DFT results

SnSSe (P2/m), +3% uniaxial strain along [001] by SevenNet-l3i5+D3(BJ) (machine-learned potential) → volume 24.7 Å³ per atom
nickel disilicide (Fm-3m), at 3 GPa by SevenNet-0 (machine-learned potential) → volume 13.1 Å³ per atom; vs experimental value: NiSi2 (Fm-3m) at ambient pressure: volume = 13.17 Å³/atom (diffraction)